3C-SiC (F-43m), -1% uniaxial strain along [001] by DFT (PBE) (remark: without LO-TO splitting) → ω_max(Γ) 780 cm⁻¹ [observed: unstrained SiC (3C (zinc blende), F-43m): highest zone-centre phonon 797.5 cm⁻¹ (292 K, FTIR reflectance)]
aluminium arsenate (AlAsO4) (I-4, #82), on the lattice of AlPO4 by DFT (PBEsol) (remark: without LO-TO splitting) → ω_max(Γ) 939 cm⁻¹